Computed values

C7H5N (Pc) by rVV10 -> volume 10.2 Å3/atom [lab value: volume 10.72 Å³/atom (135 K, diffraction)]